DFT results

- S3SiTl (P-31m), +1.5% biaxial strain in the (0001) plane: DFT-LDA volume 21.7 Å³/atom
- PSi (P-3m1), -2% biaxial strain in the (0001) plane: DFT-LDA volume 19.4 Å³/atom; vs experiment: unstrained PSi (Cmc21): volume 20.64 Å³/atom (293 K, diffraction)
- FeB-type SiTi (Pnma), -1% biaxial strain in the (001) plane: DFT (PBEsol) volume 14.3 Å³/atom
- Cd3HgMgSe5 (R3m): r2SCAN meta-GGA volume 28.5 Å³/atom
- MoS3 (Imma): CHGNet 0.3.0 (machine-learned potential) volume 19.2 Å³/atom
- Ag3AuLa2Si4 (C222), at 3 GPa: r2SCAN+SOC volume 19.1 Å³/atom
- In3N2PSc6 (C2/m): r2SCAN meta-GGA volume 18.7 Å³/atom
- Bi2ClInSe2Te2 (Cm): DFT (PBEsol) volume 28.4 Å³/atom